Simulation summary

* LiMgPtAs (F-43m): r2SCAN meta-GGA Poisson's ratio (Hill average) 0.381
* Ru2CuAl6 (Immm): r2SCAN+rVV10 volume 16.3 Å³ per atom
* trigonal Al<sub>3</sub>Se<sub>2</sub>S (No. 156): rev-vdW-DF2 formation energy -0.82 eV per atom
* hexagonal Nb<sub>3</sub>Co<sub>2</sub>Al<sub>3</sub> (No. 189): HSE06 hybrid DFT (remark: without LO-TO splitting) highest zone-center phonon 332 cm⁻¹
* rhombohedral Bi<sub>4</sub>S<sub>3</sub> (No. 166): DFT-LDA (remark: doubtful: it includes the strain energy of another functional's geometry) formation energy -0.38 eV per atom
* trigonal ZrSe<sub>2</sub>O<sub>6</sub> (No. 164), -3% (0001) biaxial strain: r2SCAN+D3(BJ) volume 15.5 Å³ per atom
* ferruccite (NaBF4) (Cmcm): DFT (PBEsol) (remark: without LO-TO splitting) highest zone-center phonon 1086 cm⁻¹
* Co2B (P63/mmc): SCAN density of states within about 0.2 eV of the Fermi level 0.430 states/eV per atom, spin polarisation near the Fermi level 0.77 %, largest spin moment on one atom 1.328 μB; vs experiment: Co2B (tetragonal CuAl2-type, I4/mcm): ordered moment = 0.8 μB (for Co)
* monoclinic Sc<sub>6</sub>Zn<sub>6</sub>SnGe<sub>2</sub> (No. 12): SevenNet-l3i5 (machine-learned potential) volume 18.1 Å³ per atom
* rhombohedral Y<sub>2</sub>CoAuO<sub>6</sub> (No. 148): DFT (PBEsol) formation energy -2.00 eV per atom
* Cu4Cd2SnSiS2Se6 (Cm): r2SCAN0 computed band gap 2.12 eV
* tetragonal TiMnIrNi (No. 131), in the TiMnIrRu lattice: r2SCAN meta-GGA mean distance to the nearest neighbour 2.639 Å, mean distance from the Ni site to its 8 nearest neighbours 2.639 Å
* monoclinic Li<sub>2</sub>CuSbS<sub>4</sub> (No. 7), +2% biaxial (001) strain at constant perpendicular cell length: TASK computed band gap 1.44 eV
* RaSb2O6 (P-31m): HSE06+BSE binding energy of the lowest direct exciton 0.646 eV, energy of the lowest bright exciton 4.157 eV, refractive index at 589 nm with excitons 1.869
* tetragonal LaFeO<sub>3</sub> (No. 99): MGGAC magnetic moment 0.00 μB per atom; vs experiment: LaFeO3 (orthorhombic perovskite, Pnma): saturation moment per atom = 0.0088 μB (single crystal, in a saturating field, weak ferromagnetic moment of canted antiferromagnet, bulk)
* hexagonal CoNiAs (No. 189): TPSS density of states within about 0.2 eV of the Fermi level 0.700 states/eV per atom